First-principles data

revPBE predicts that rock-salt potassium fluoride (remark: without LO-TO splitting) has a highest-frequency Γ mode without LO–TO splitting of 141 cm-1. Experiment gives it a highest zone-centre phonon of 185.8 cm⁻¹. revPBE gives Tl2Hg3S4 (space group C2/c) (remark: it relaxed far from the starting structure) a cell length a of 13.161 Å, a b of 6.717 Å, a cell parameter along the c axis of 16.871 Å and a crystallographic angle β of 111.94 °. r²SCAN+rVV10 gives GdPdBi (space group F-43m) an E_f of -1.02 eV atom⁻¹. revPBE+D3 gives GaGd4SbS9 (space group Aea2) a V/N of 21.2 Å3/atom. Experimentally, it has a volume of 22.16 Å³/atom (293 K, diffraction). r²SCAN+rVV10 gives GaTiCo2 (space group Fm-3m) (remark: in its own antiferromagnetic order) a net spin moment of 0.00 μB/atom. When it is measured, the saturation moment per atom is 0.188 μB (at 4.2 or 5 K). MS2 gives beta-FeB (space group Pnma) an E_f of -0.26 eV atom⁻¹. In the lab, it shows a formation enthalpy of -71.13 kJ/mol (298 K). MS2 predicts that orthorhombic bismuth tantalate has a V/N of 13.8 Å3/atom. Experiment gives it a volume of 13.72 Å³/atom (diffraction). HSE06+D3 gives W5B21 (space group P6_3/m) a cell length a of 8.878 Å and a cell parameter along the c axis of 6.269 Å. r2SCAN predicts that rhombohedral bismuth ferrite (space group R3c) has an E_f of -1.48 eV atom⁻¹. HSE06+D3 gives rock-salt CaSe (space group Fm-3m) a top Γ-point phonon frequency ν_max with the long-range dipole-dipole (LO-TO) correction of 279 cm-1 and a zone-centre longitudinal optic mode frequency of 279 cm-1. As measured, it has a zone-centre LO phonon of 220 cm⁻¹. HSE06 gives B1 cadmium oxide a theoretical band gap of 0.88 eV. Measurements on CdO (Fm-3m) find an optical gap of 2.5 eV (direct). PET-OMat (a learned potential that was trained on PBE), at its own relaxed structure and not DFT's predicts that Co2B (dicobalt boride) (space group I4/mcm) has a V/N of 8.7 Å3/atom. As measured, it has a volume of 8.85 Å³/atom (diffraction). PBE predicts that fluorite-type Ga2Au has an effective isotropic shear modulus μ of 17.1 GPa, an orientation-averaged Young's modulus of 47.4 GPa, an isotropic Poisson's ratio of 0.384, a C11 of 82.8 GPa, a C12 of 61.1 GPa and a C13 of 61.1 GPa. PBE gives Fe4CaSb12 (space group Im-3) a longitudinal velocity of sound of 4.48 km/s, a shear sound velocity of 2.57 km/s and a Debye temperature θ_D of 297 K. r²SCAN0 predicts that AlTa4C3 MAX phase has an effective isotropic shear modulus μ of 168 GPa, an orientation-averaged Young's modulus of 416 GPa, an isotropic Poisson's ratio of 0.241, a C11 of 525 GPa, a C12 of 159 GPa and a C13 of 138 GPa. In the lab, AlTa4C3 (P63/mmc) shows a shear modulus of 132 GPa, a Young's modulus of 324 GPa and a Poisson's ratio of 0.23 (β). PBEsol gives YAG (Y3Al5O12) (space group Ia-3d) (remark: the highest of several) a zone-centre longitudinal optic mode frequency of 836 cm-1. RPBE gives TiBr2 (titanium dibromide) (space group P-3m1) (remark: it relaxed far from the starting structure) a cell length a of 3.848 Å and a cell parameter along the c axis of 7.953 Å. Measurements on it find a = 3.629, c = 6.492 Å (CdI2 type). revPBE gives zircon dysprosium vanadate a bulk modulus B of 119 GPa. As measured, DyVO4 (I41/amd) has a bulk modulus of 140 GPa (from the elastic constants). r²SCAN+D3 predicts that ZnGdCsTe3 (space group Cmcm) has a cell length a of 4.414 Å, a b of 16.771 Å and a cell parameter along the c axis of 11.720 Å. As measured, it has a = 4.416, b = 16.715, c = 11.699 Å (153 K, diffraction, on the paper's own axes). r²SCANh gives rock-salt europium sulfide a bulk modulus B of 52 GPa. In experiments on it, the bulk modulus is 61.5 GPa (NaCl-type (B1), X-ray diffraction under pressure). vdW-DF3-opt2 gives AlBr3 (aluminum bromide) (space group P2_1/c) a cell length a of 7.417 Å, a b of 6.848 Å, a cell parameter along the c axis of 9.991 Å and a crystallographic angle β of 96.65 °. r2SCAN gives Mo2BC (molybdenum borocarbide) (space group Cmcm) a C33 of 587 GPa, a C44 of 178 GPa and a C66 of 183 GPa. B3LYP gives MnBr2 (space group P-3m1) (remark: it relaxed far from the starting structure; in its own antiferromagnetic order) a net spin moment of 0.00 μB/atom. revPBE predicts that stannite Cu2CdSnSe4 (space group I-42m) has an E_f of -0.35 eV atom⁻¹.